First-principles data

* trigonal BaCa₂MgSi₂O₈ in #147: SevenNet-l3i5 (machine-learned potential) mean atomic volume 13 Å^3/atom; vs experiment: volume 12.38 Å³/atom (diffraction)
* GaAl3N4 in Amm2, +1% uniaxial strain along [100]: evGW0@PBEsol computed smallest direct gap 4.664 eV; vs experiment: Al0.75Ga0.25N (alloy, wurtzite, P63mc): band gap 5.25 eV (film, 300 K, deep-UV photoluminescence)
* W5Mo4 in I4/mmm, -3% biaxial strain in the (100) plane: HSE06 computed energy gap 0.0 eV
* orthorhombic Cd₂InPN₄ in #31: PET-OMat-S (machine-learned potential) (remark: without LO-TO splitting) top zone-centre optical mode 861 cm^-1
* Ni4GeSi in P4mm: PET-OMat-S (machine-learned potential) formation energy from the elements -0.4 eV/atom
* Ca4Po3Te in Pm-3m: r²SCAN formation energy from the elements -1.7 eV/atom
* trigonal SnI₂ in #156, same cell size and shape as PbI₂: HSE06 computed energy gap 2.4 eV; vs experiment: unstrained SnI2 (C2/m): band gap 2.4 eV
* trigonal TiSn₂S₄Se₂ in #164: vdW-DF-cx (remark: doubtful: it includes the strain energy of another functional's geometry) formation energy from the elements -0.8 eV/atom
* hexagonal RuAg₃ in #187: r²SCAN (remark: doubtful) mean magnitude of the group velocity on the Fermi surface 6.678 10⁵ m/s, largest atomic spin magnetic moment 1.466 Bohr magnetons
* cubic CoMn in #221: MEAM (force field) mean atomic volume 11 Å^3/atom
* Mg2Si in Fm-3m, -2% biaxial strain in the (111) plane: r²SCAN lattice parameter along the a axis 6.261 Å, mass per unit volume 2.076 g/cc, average nearest-neighbor distance 2.697 Å, shortest Si nearest-neighbour distance 2.697 Å, longest Si–neighbour distance in the first coordination sphere 2.754 Å, lattice strain perpendicular to the (111) planes 0.824 %; vs experiment: unstrained Mg2Si (anti-fluorite, Fm-3m): a = 6.391 Å; unstrained Mg2Si (fluorite, Fm-3m): density 1.95 g/cm³ (calculated from lattice constant)
* tetragonal CuIn₅S₄Se₄ in #111: PBEsol mean atomic volume 26 Å^3/atom